When UNi$_{4}$Al [F$\bar{4}$3m, cubic] is calculated with rMS-RPBEl, the volume is 13.1 Å³ per atom.
When SnPtO$_{4}$ [P2/m, monoclinic] is calculated with GGA-PBEsol, the bulk modulus is 194 GPa.
When K$_{2}$ZrF$_{4}$Br$_{2}$ [I4/mmm, tetragonal] is calculated with SevenNet-0 (machine-learned potential), the formation energy is -2.84 eV per atom.
We ran HSE on rhombohedral Lu$_{6}$MoO$_{12}$ (ε = -3% along [0001], all other strain components zero) and found that its calculated smallest direct gap is 3.393 eV.
Measurements on Li2HfF6 (P-31m) find a volume of 11.06 Å³/atom (293 K, diffraction). When lithium hexafluorohafnate [P$\bar{3}$1m, trigonal] is calculated with PET-OMAD-S (machine-learned potential), the volume is 10.9 Å³ per atom.
We ran GGA-PBEsol on Na$_{2}$LiFeH$_{6}$ [P$\bar{3}$m1, trigonal] (++− spin pattern) and found that its mean distance to the nearest neighbour is 1.783 Å.
When CsLaGe$_{2}$O$_{6}$ [P4/mmm, tetragonal] is calculated with GGA-PBEsol, the volume is 11.9 Å³ per atom.
Experiment gives unstrained VPt3 (I4/mmm) a volume of 14.58 Å³/atom (diffraction). When TiAl3-type VPt$_{3}$ (uniaxial [001] strain of -2%) is calculated with GGA-PBEsol, the volume is 14.3 Å³ per atom.
When Y$_{2}$S$_{2}$Te [I4/mmm, tetragonal] is calculated with r²SCAN, the onset of strong absorption (10 per μm) is 2.098 eV, the reflectance at 589 nm is 30.31 %, the refractive index at 589 nm is 3.376, the extinction coefficient at 589 nm is 0.475, the refractive index at 193 nm is 1.519 and the extinction coefficient at 193 nm is 1.644.
When hafnium nitride [P6$_{3}$/mmc, hexagonal] (uniaxial [0001] strain of -0.75%) is calculated with r²SCAN+rVV10 (remark: doubtful), the mean Fermi velocity is 5.159 10⁵ m/s.
We ran PET-OMat-S (machine-learned potential) on TaNbNiAl [F$\bar{4}$3m, cubic] (remark: without LO-TO splitting) and found that its highest zone-center phonon frequency is 276 cm⁻¹.
We ran N12 on Ba2MnZn2As2O2 [I4/mmm] (spins alternating (110) planes) and found that its net magnetic moment is 0.00 μB per atom.
We ran PET-OMat-S (machine-learned potential) on CrRu$_{3}$ [Pm$\bar{3}$m, cubic] and found that its longitudinal speed of sound in a polycrystal is 6.273 km/s, its transverse speed of sound in a polycrystal is 3.448 km/s and its elastic Debye temperature is 482.1 K.
We ran PBEsol+DMFT on Pd$_{2}$Co$_{3}$Ni$_{2}$ [R3m, rhombohedral] (biaxially strained by -2% in the (11$\bar{2}$0) plane) and found that its largest lasting moment of a d shell in the paramagnet is 1.392 μB, its largest instantaneous moment of a d shell is 1.813 μB and its mass enhancement of the quasiparticles is 3.336.
When YIn$_{2}$Ga$_{2}$P$_{5}$ [Immm, orthorhombic] is calculated with HSE, the calculated band gap is 0.00 eV.
We ran HSE on Sc3AlO6 [R3] and found that its calculated band gap is 6.20 eV.